[r²SCAN] Y2Pd3PtGe4 (space group C222), Ni substituting for Pd (5-fold site), 1 in 9: lattice parameter a = 5.954 Å, b = 5.986 Å, c-axis length = 10.14 Å, average distance from the impurity site to the 5 nearest atoms = 2.343 Å, lattice volume change on a per-atom basis = -1.316 %
[r²SCAN] BaBr₂HgO₂Pb (space group Cm, No. 8), Li dopant on a Hg site (LiHg), sublattice concentration 1/4: lattice parameter a = 11.94 Å, b = 4.126 Å, c-axis length = 8.314 Å, average distance from the impurity site to the 2 nearest atoms = 1.927 Å, lattice volume change on a per-atom basis = -1.839 %
[HSE] beta-Li3TaO4 (space group C2/c): lattice parameter a = 8.499 Å, b = 8.509 Å, c-axis length = 9.273 Å, β (conventional cell) = 117.1 degrees; vs experiment: a = 8.508, b = 8.516, c = 9.338 Å (diffraction, on the paper's own axes)
[r²SCAN] Cd₄HgSe₆Zn (space group P3m1, No. 156): lattice parameter a = 4.282 Å, c-axis length = 21.12 Å